Calculated properties

Q: What does PBE0@PBE give for MgGeO3 [C2/m] (+2% biaxial strain in the (001) plane)?
A: The calculated direct band gap is 5.244 eV.
Experiment gives unstrained MgGeO3 (Pbca) an optical gap of 5.68 eV (polycrystal, 295 K, diffuse reflectance).